Crystal & Space group & Case & Theory & Remark & Electron affinity (EA) [eV] & experiment \\
\hline
ordered Sn₀.₅Ge₀.₅Bi₂Te₄ & C2/m & 2D sheet, 2-layer & rVV10 & - & 4.56 & - \\
cubic ScN & - & (0 0 1) facet, 4.5 Å thick film & optB88-vdW & - & 2.78 & - \\
ordered Sn₀.₅Ge₀.₅ & P6₃mc & (101̄0) facet, 11.1-Å-thick slab passivated with hydrogen & LDA & - & 4.00 & - \\
ordered InSe₀.₅S₀.₅ & - & neutral vacancy on the S sublattice (VS) in a sheet, supercell size: 36 atoms & LDA & - & 5.03 & - \\
ordered GaTe₀.₅Se₀.₅ & P3m1 & 2D sheet, 3-layer & HSE06@PBE & doubtful & 4.14 & - \\
Ga2Al3As4Sb & R3m & (11-20) surface, 8.1 Å film & r2SCAN & - & 4.12 & - \\
SrSO₃ & P2₁/m & (0 1 0) facet, 10.5 Å thick film & PBEsol & - & 2.00 & - \\
ZrSSe & P3m1 & 2D sheet, 3-layer & PBE+D3(BJ) & doubtful & 5.23 & - \\
GaP & - & (1 1 0) facet, 9.6 Å thick film & PBE+D3(BJ) & - & 4.32 & electron affinity 3.74 eV ((110) face, photoemission ionisation energy less the band gap) \\
Sn₂GeSe₆ & C2/m & 2D sheet, 2-layer & LDA & - & 5.58 & - \\
ordered In₀.₅Ga₀.₅N & Pmn2₁ & (1 0 0) facet, 5.1 Å thick film & HSE06@PBE & - & 4.65 & - \\
monoclinic InSe & C2/m & 2D sheet, thickness 1 layer & LDA & - & 3.84 & InSe (layered, R3m): electron affinity 4.45 eV (few layers) \\
alpha-cristobalite SiO₂ & - & (0 0 1) facet, 5.3 Å thick film & vdW-DF-cx & - & 4.82 & SiO2 (amorphous): electron affinity 0.9 eV (298 K) \\
rhombohedral LaOF & R3̄m & (112̄0) facet, 8.0 Å thick film & PBE & - & 1.12 & - \\
As & - & 2D sheet & PBEsol & doubtful: the cell's symmetry or starting geometry may have kept it from a lower structure & 3.89 & - \\
ordered Cs₀.₅Rb₀.₅I & R3̄m & (112̄0) facet, 5.4 Å thick film & revPBE & - & 0.67 & - \\
2H-ZnS & - & (112̄0) facet, 9.5 Å thick film & PBEsol & - & 3.51 & ZnS (cubic, F-43m): electron affinity 3.9 eV (298 K) \\
rhombohedral Bi & R3̄m & (112̄0) facet, 6.9 Å thick film & PBEsol & - & 4.17 & - \\
rocksalt BaS & - & (1 1 0) facet, 13.7 Å thick film & PBE0@PBE & - & 1.35 & BaS (cubic, Fm-3m): electron affinity 0.84 eV (800 K) \\
GeSb2Se2Te2 & R3m & sheet, 1 layer & HSE06 & doubtful & 4.42 & - \\
ordered H₂Mg₀.₅Cd₀.₅O₂ & C2/m & 2D sheet, thickness 1 layer & PBE+D3(BJ) & - & 1.66 & - \\
Mg3H2Cl4 & - & (100) film, about 7 Å thick (on the ordered crystal's own axes), with I for the outermost Cl & PBEsol & - & 3.18 & - \\
SnSO₄ & Pnma & 2D sheet, 2-layer & HSE06@PBE & - & 3.81 & - \\
In₄Se₃ & Pnnm & (1 1 0) facet, 9.3 Å thick film & WC & - & 4.45 & - \\